Simulation summary

compound	space group	case	functional	result	experiment
cesium rubidium fluoride (CsRbF2)	P4/mmm, No. 123	-	PBEsol	G_Hill 12.33 GPa; Hill Young's modulus EH 32.15 GPa; highest zone-center phonon frequency of the computed cell 172.1 cm^-1; enthalpy of mixing ΔH_mix from the Fm-3m end members CsF and RbF 14.12 meV per atom; Poisson's ratio (Voigt–Reuss–Hill average) 0.303; polycrystalline longitudinal elastic wave velocity vl 3.167 km/s	-
aluminum zirconium carbide (AlZrC2)	R-3m, No. 166	-	PBEsol	density of states within about 0.2 eV of the Fermi energy 0.577 states/eV per atom; mean Fermi velocity ⟨vF⟩ 4.409 10⁵ m/s; G_Hill 84.63 GPa; Hill Young's modulus EH 223.1 GPa; single-crystal elastic constant C11 380.9 GPa; single-crystal elastic constant C12 129.4 GPa	-
Nb2CN	P-6m2, No. 187	-	PBEsol	room-temperature resistivity 33 μΩ·cm	-
hcp Mg	P63/mmc, No. 194	-	r2SCAN	volume 23 Å³/atom	volume 23.79 Å³/atom (diffraction)
Mo-Ru-Al compound MoRu2Al	Fm-3m, No. 225	-	LDA	density of states within about 0.2 eV of the Fermi energy 1.067 states/eV per atom; mean Fermi velocity ⟨vF⟩ 2.420 10⁵ m/s; G_Hill 100.6 GPa; Hill Young's modulus EH 269.4 GPa; single-crystal elastic constant C11 380.1 GPa; single-crystal elastic constant C12 228.9 GPa	-
Ba-Sr compound Ba3Sr5	I4/mmm, No. 139	-	r2SCAN	calculated band-gap energy 0.0 eV	-
argutite (GeO2)	-	(001) plane strained biaxially by +0.5%	rigid-ion Morse (force field)	strain energy 0.726 meV per atom; mean in-plane stress σ∥ (positive = tensile) 2.436 GPa	-
PdRh	P4/mmm	-	r²SCAN+rVV10	volume 14 Å³/atom	-